HSE06@PBE gives pyrite-type ruthenium disulfide (Pa-3, no. 205) ((001)-plane biaxial strain: -0.75%) a calculated smallest direct gap of 2.135 eV. Measurements on unstrained RuS2 (Pa-3) find a smallest direct gap of 1.85 eV.
HSE06+D3(BJ) predicts that a sheet of ordered BiSbSe0.5Te2.5 (uniaxially strained by +1.5% along a shortest lattice vector) has a calculated smallest direct gap of 1.271 eV.
PBE0@PBE predicts that monoclinic Li6NbAsO8 (P2, no. 3) (+2% [010] uniaxial strain) has a calculated smallest direct gap of 6.068 eV.
HSE06 hybrid DFT predicts that tetragonal Ag4HfSe2S2 (P-42_1m, no. 113) has a calculated smallest direct gap of 2.380 eV.
DFT (PBEsol) predicts that a sheet of Sn3MgO4 has a calculated smallest direct gap of 2.700 eV.
HSE06@PBE gives rhombohedral ordered Mg0.5Zn0.5O (R3m, no. 160) (P = 8 GPa) a calculated smallest direct gap of 3.651 eV. Experimentally, Mg0.5Zn0.5O (alloy, P63mc) has a band gap of 4.5 eV (film).
HSE06 hybrid DFT predicts that tetragonal lead titanate (-1.6% [001] uniaxial strain) has a calculated smallest direct gap of 3.940 eV.
GW (G0W0 from PBE) predicts that Ga2PAs (Pm) (-1.2% biaxial strain in the (010) plane) has a calculated smallest direct gap of 1.589 eV. Experimentally, GaP0.5As0.5 (alloy, F-43m) has a smallest direct gap of 2.04 eV (polycrystal, 1e+17 carriers per cm³, 300 K, electroreflectance).
r2SCAN meta-GGA gives 3C-silicon carbide a calculated smallest direct gap of 5.055 eV. In experiments on it, the smallest direct gap is 6.0 eV (cubic, 300 K).
DFT (PBE) predicts that trigonal ordered Ge0.25Si0.75O2 (P3, no. 143) (P = 1.5 GPa) has a calculated smallest direct gap of 4.975 eV.
HSE06 hybrid DFT predicts that La2GeSiO7 (Cm) (on the lattice of In2GeSiO7) has a calculated smallest direct gap of 6.245 eV.
r²SCAN+D3(BJ) gives orthorhombic Ag5PS4I2 (Amm2, no. 38) a calculated smallest direct gap of 1.804 eV.
HSE06 hybrid DFT predicts that TaVO5 (Pm) (at 1.5 GPa) has a calculated smallest direct gap of 2.748 eV.
PBE0 predicts that orthorhombic KLaSn2O6 (Cmmm, no. 65) (lattice fixed to that of KLaTi2O6) has a calculated smallest direct gap of 6.402 eV.
DFT (PBE) predicts that tetragonal LiLaTi2O6 (I-42m, no. 121) (P = 4.5 GPa) has a calculated smallest direct gap of 2.178 eV.
HSE06@PBE gives rhombohedral Ge2ZrSnO6 (R3m, no. 160) a calculated smallest direct gap of 4.082 eV.
GFN1-xTB (tight binding) predicts that wurtzite Si0.5Ge0.5 has a calculated smallest direct gap of 1.045 eV.
WC gives CuAu-ordered Al0.5Ga0.5As (P-4m2, no. 115) a calculated smallest direct gap of 0.735 eV.
HSE06 hybrid DFT gives monoclinic ordered PbS0.375Se0.625 (Pm, no. 6) a calculated smallest direct gap of 0.801 eV.
HSE06@PBE gives orthorhombic BaSi6N8 (Imm2, no. 44) a calculated smallest direct gap of 4.955 eV.
DFT-LDA predicts that monoclinic ordered Sn0.5Ge0.5O2 (P2/c, no. 13) ((100)-plane biaxial strain: -3.6%) has a calculated smallest direct gap of 1.982 eV.
PBE0@PBE gives zinc-blende indium phosphide (F-43m, no. 216) ((001)-plane biaxial strain: +1%) a calculated smallest direct gap of 1.889 eV. In the lab, unstrained InP (zincblende, F-43m) shows a band gap of 1.34 eV (298 K, direct).
PBE0@PBE gives orthorhombic ordered Sb2Se1.5S1.5 (Pmn2_1, no. 31) ((010)-plane biaxial strain: -2.4%) a calculated smallest direct gap of 1.914 eV. When Sb2Se1.5S1.5 (alloy, Pnma) is measured, the band gap is 1.33 eV (nanostructure, optical absorption).
rev-vdW-DF2 gives ZB gallium arsenide a calculated smallest direct gap of 0.153 eV. Measurements on it find a band gap of 1.35 eV (direct).
WC gives hexagonal ordered W0.5Mo0.5Te2 (P-6m2, no. 187) a calculated smallest direct gap of 0.943 eV.
rSCAN predicts that trigonal LaBiAl2O6 (P-3m1, no. 164) (lattice fixed to that of LaLuAl2O6) has a calculated smallest direct gap of 3.074 eV.
HSE06 hybrid DFT predicts that AlB3N4 (Pmm2) (at 2 GPa) has a calculated smallest direct gap of 4.163 eV.
PBE0 gives monoclinic CuInF4 (C2/m, no. 12) (-2.4% equibiaxial strain in (001), other strain components zero) (remark: doubtful: the step to a band edge, which was taken from another method's bands, may not hold here) a calculated smallest direct gap of 1.651 eV.
HSE06 hybrid DFT predicts that InGaN2 (P3m1) has a calculated smallest direct gap of 1.266 eV. When In0.5Ga0.5N (alloy, wurtzite, P63mc) is measured, the band gap is 1.75 eV (film, 295 K, optical absorption).
HSE06 hybrid DFT gives hexagonal Mn2PCl (P-6m2, no. 187) (lattice fixed to that of Mn2AsCl) a calculated smallest direct gap of 2.348 eV and a largest spin moment on one atom of 4.264 μB.
HSE06@PBE predicts that cubic perovskite calcium stannate (Pm-3m, no. 221) has a calculated smallest direct gap of 4.021 eV.
WC predicts that rhombohedral ordered In0.5Al0.5P0.5As0.5 (R3m, no. 160) ((0001)-plane biaxial strain: +2%) has a calculated smallest direct gap of 0.662 eV.